Benchmark for Na3Co(CO3)2Cl (Fd-3)

### Volume
| source | value | notes |
|---|---|---|
| r²SCAN+U | 13.14 Å³/atom | calculated |
| measured | 13.18 Å³/atom | 123 K, diffraction |